DFT results

SevenNet-0 (machine-learned potential) run on CdIn4P4Se in R3m, +2.4% shear strain between [1-100] and [11-20] finished: energy relative to the unstrained cell = 1.320 meV/atom, shear stress = 0.638 GPa
HSE06 hybrid DFT run on orthorhombic MoB, ε_biax = +2.4% in the (100) plane finished: volume = 10 Å³/atom; vs experimental value: unstrained MoB (I41/amd): volume 10.23 Å³/atom (diffraction)
r2SCAN meta-GGA run on Ti2InAlC in P4/mmm finished: density = 5.615 g/cm³, mean distance to the nearest neighbour = 2.248 Å, lattice constant a = 4.285 Å, lattice constant c = 4.019 Å, mean distance from the Ti site to its 2 nearest neighbours = 2.143 Å
r2SCAN meta-GGA run on ordered CuAlTe1.5Se0.5 in C2 finished: hole mass (harmonic mean over directions) = 0.327 m_e, highest zone-centre vibration of the computed cell = 338.4 cm⁻¹
HSEsol run on NbRh3Ga2 in P4/mmm finished: density of states within about 0.2 eV of the Fermi level = 0.261 states/eV per atom, shear modulus (Hill average) = 109.3 GPa, Young's modulus (Hill average) = 285.9 GPa, elastic constant C11 = 384.8 GPa, elastic constant C12 = 173.3 GPa, elastic constant C13 = 183.0 GPa
PBEsol on HSE06 bands+SOC run on wurtzite BAs in P63mc, -4.5% uniaxial strain along [0001] (remark: doubtful) finished: hole mobility at 300 K (mean over directions) = 4289 cm²/(V s), hole mobility at 300 K (along the stress) = 2999 cm²/(V s), hole mobility at 300 K (across the stress, on average) = 4934 cm²/(V s)
DFT-LDA run on ZrMoN in Pmn2_1 (remark: doubtful: it includes the strain energy of another functional's geometry) finished: energy of formation = -1.1 eV/atom
r2SCAN meta-GGA run on Sc2O2S in P-3m1 finished: elastic constant C13 = 98.02 GPa, elastic constant C33 = 251.9 GPa, elastic constant C44 = 96.29 GPa, Poisson's ratio (Hill average) = 0.273, longitudinal speed of sound in a polycrystal = 8.257 km/s, transverse speed of sound in a polycrystal = 4.612 km/s